First-principles data

HSE06 hybrid DFT predicts that Co2 I1 Li1 O6 [#146] (-0.75% biaxial strain in the (10-10) plane) has a theoretical min. direct gap of 2.419 eV, an E(ε) − E(0) of 0.807 meV/atom and a direction-averaged in-plane stress σip (positive for tension) of -1.982 GPa.
OFR2 gives Ag1 Cd1 S2 Tl1 [#13] (on the lattice of KAgCdS2) a theoretical min. direct gap of 2.033 eV.
HISS gives Hg3 S4 Sn1 [#215] a theoretical min. direct gap of 1.823 eV and an orientationally averaged effective hole mass (harmonic average) of 0.921 m₀.
HSE06 hybrid DFT predicts that Ag3 Cd2 Cu1 Ge2 S2 Te6 [#1] has a theoretical min. direct gap of 0.712 eV.
DFT (PBEsol) predicts that Ag4 Al1 Ga3 S8 [#5] has a theoretical min. direct gap of 1.150 eV.
r2SCAN meta-GGA gives Sn2TiO4 [P42/mbc] (+1.5% biaxial strain in the (001) plane) a theoretical min. direct gap of 1.357 eV. When Sn2TiO4 (P42/mbc) is measured, the optical gap is 1.5 eV (roughly, the onset of the photovoltage, at an unstated temperature, by surface photovoltage spectroscopy, on a powder).
HSE06@PBE gives La1 Lu1 O3 [#62] (-3.6% biaxial strain in the (100) plane) (remark: doubtful: a single step from semilocal orbitals may not be sound here) a theoretical min. direct gap of 7.348 eV. Experiment gives unstrained La1 Lu1 O3 (perovskite, Pnma) an optical gap of 5.6 eV.
TASK gives As2 K1 Mg4 P1 [#123] (at 2 GPa) a theoretical min. direct gap of 2.034 eV.
BEEF-vdW gives C4H12Br6O4Ta2 [#2] (-4.5% biaxial strain in the (001) plane) a theoretical min. direct gap of 2.575 eV.
SCAN gives In2 La1 O6 Y1 [#123] a theoretical min. direct gap of 2.497 eV.
HISS predicts that CH7N7O4 [#7] (-3% biaxial strain in the (001) plane) has a theoretical min. direct gap of 4.267 eV.
r²SCAN+rVV10 gives Ge4 S3 Sn1 Te2 [#160] (on the lattice of Cd4SnS3Te2) a theoretical min. direct gap of 0.435 eV.
r2SCAN meta-GGA gives Ba1 F6 Ni1 [#166] (+4.5% biaxial strain in the (0001) plane) a theoretical min. direct gap of 2.144 eV.
HSE12 gives N2 O1 Ta1 Y1 [#99] a theoretical min. direct gap of 2.929 eV. Measurements on N2 O1 Ta1 Y1 (alloy, Pnma) find a band gap of 2.1 eV (diffuse reflectance).
HSE06+D3(BJ) predicts that C6H8N2 [#14] (at 4.5 GPa) has a theoretical min. direct gap of 3.879 eV.
HSE06 hybrid DFT predicts that ZrTiPt2Si2 [P-4m2] has a theoretical min. direct gap of 1.814 eV, a VRH shear modulus G of 77.66 GPa, a Hill Young's modulus EH of 203.3 GPa, an elastic stiffness constant C11 of 295.4 GPa, an elastic stiffness constant C12 of 99.69 GPa and an elastic stiffness constant C13 of 138.8 GPa.
DFT (PBEsol) predicts that a sheet of Sn3S4Se2 has a theoretical min. direct gap of 0.932 eV.
DFT-LDA predicts that Cd2 Hg1 Mg1 S4 [#121] (-0.8% uniaxial strain along [100]) has a theoretical min. direct gap of 0.971 eV.
OFR2 predicts that Hf2 S5 Se1 Zr1 [#8] has a theoretical min. direct gap of 1.577 eV.
DSH gives Ba1 Bi4 O12 Sr1 [#12] a theoretical min. direct gap of 3.821 eV.
HSE06@PBE gives Ag2 O4 Zn1 [#88] a theoretical min. direct gap of 2.250 eV.
HSE06 hybrid DFT gives Al1 In5 P6 [#6] (+2.25% biaxial strain in the (010) plane) a theoretical min. direct gap of 1.372 eV, an orientationally averaged effective hole mass (harmonic average) of 0.211 m₀, an E(ε) − E(0) of 10.89 meV/atom and a direction-averaged in-plane stress σip (positive for tension) of 3.121 GPa.
HSE06 hybrid DFT predicts that Na2Sb2TeSe3 [P1] has a theoretical min. direct gap of 1.194 eV.
r2SCAN meta-GGA gives Cs1 H5 Rb4 [#166] a theoretical min. direct gap of 3.058 eV.
HSE06+D3(BJ) gives Pt1 S6 Ti1 Zr1 [#156] a theoretical min. direct gap of 1.072 eV.
DFT (PBEsol) gives Be3 Pb3 S2 Se4 [#8] (-1.5% uniaxial strain along [010]) a theoretical min. direct gap of 1.412 eV.
r²SCAN50 gives Ga7 In1 Se6 Te2 [#156] (at 6 GPa) a theoretical min. direct gap of 3.321 eV.
HSE06 hybrid DFT gives Ba2 Cd2 Cu2 S5 [#12] a theoretical min. direct gap of 2.157 eV, a VRH shear modulus G of 22.23 GPa, a Hill Young's modulus EH of 57.52 GPa, a Poisson's ratio (Voigt–Reuss–Hill average) of 0.293, a longitudinal sound velocity vl (polycrystalline) of 3.870 km/s and a polycrystalline transverse sound velocity of 2.092 km/s. Experiment gives Ba2 Cd2 Cu2 S5 (C2/m) a band gap of 2.21 eV (UV-vis diffuse reflectance).
MS1 gives Ge1 S4 Si1 [#82] (-1% biaxial strain in the (100) plane) a theoretical min. direct gap of 3.264 eV.
r2SCAN meta-GGA gives In1 S1 [#92] a theoretical min. direct gap of 2.441 eV. When In1 S1 (Pnnm) is measured, the smallest direct gap is 2.44 eV (single crystal, 300 K, optical measurements).
optB88-vdW predicts that Bi2 K2 Na2 Zn1 [#166] has a theoretical min. direct gap of 0.324 eV.
MS0 gives Pb4 S7 Sn3 [#160] (remark: doubtful: the gap is so narrow that the bands may be crossed or inverted) a theoretical min. direct gap of 0.126 eV.